Calculated properties

compound	space group	case	method	calculated band gap E_g [eV]	expt.
(100)-oriented Ca2Zn3 surface	Immm	4.4 Å film	BEEF-vdW	0.00	-
TaP (tantalum phosphide)	I41md	(100) slab, 6.6 Å film	r²SCAN+SOC	0.00	bulk TaP (I41md): band gap = 0 eV (metallic, no gap)
Nb4SbSe8	F-43m	(001) surface, 5.3 Å film	hybrid DFT (HSE06)	0.00	-
(100)-oriented Ga5InN6 surface	C2	9.7 Å film	hybrid DFT (HSE06)	2.39	-
Ca2Mg2SiGe	Imma	-	revPBE0	1.17	-
Ag3Pt2	R-3m	-	MS-PBEl	0.00	-
(010)-oriented HgTe3Zn2 surface	Imm2	6.6 Å film	HISS+SOC	2.22	-
Be2N3Sb	Cmc21	-	v2-sregTM	2.03	-